We ran PET-OMat-S+D3(BJ) (machine-learned potential) on Zn2SSe [Pmc21, no. 26] and found that its average lattice thermal conductivity at room temperature is 14.79 W m-1 K-1 and its direction-averaged lattice contribution to the thermal conductivity at room temperature with every element isotopically pure is 15.41 W m-1 K-1. We ran PBEsol on barium tin oxide (Ba3Sn2O7) [Cmmm, no. 65] (+2% biaxial (001) strain at constant perpendicular cell length) and found that its frequency of the lowest Γ-point optical mode (negative values denote imaginary frequencies) is 30.00 cm-1, its ⟨ε∞⟩ is 4.492 and its long-wavelength index of refraction (isotropic average) is 2.119. When chalcopyrite CuBS2 is calculated with MS2, the calculated energy band gap is 2.0 eV. As measured, CuBS2 (I-42d) has a band gap of 3.61 eV (powder, UV-Vis diffuse reflectance). When AgPbSeI [R3m] is calculated with r2SCAN, the ΔEf is -0.5 eV atom⁻¹. We ran PET-MAD-S 1.6 (machine-learned potential) on calcium silver phosphide (CaAg4P2) [Cmmm, no. 65] (biaxially strained by -1.6% in the (001) plane) and found that its frequency of the lowest Γ-point optical mode (negative values denote imaginary frequencies) is 71.30 cm-1. We ran PBEsol on VIrGa [I4mm] and found that its mean ρ0 × λ over crystal directions is 10.84 10⁻¹⁶ Ω m², its basal-plane resistivity scaling figure of merit (ρ0λ) is 13.69 10⁻¹⁶ Ω m², its ρ × λ parallel to the c axis is 7.655 10⁻¹⁶ Ω m², its νH is 0.307, its speed of sound (longitudinal, polycrystalline) is 5.219 km s⁻¹ and its polycrystalline transverse sound velocity is 2.756 km s⁻¹. We ran r²SCAN+rVV10 on HfSSe [C2/m, no. 12] and found that its V/N is 25 Å³ per atom. When Mg5CdS5Se [P3m1, no. 156] is calculated with optB86b-vdW, the electron effective mass m* is 0.26 mₑ.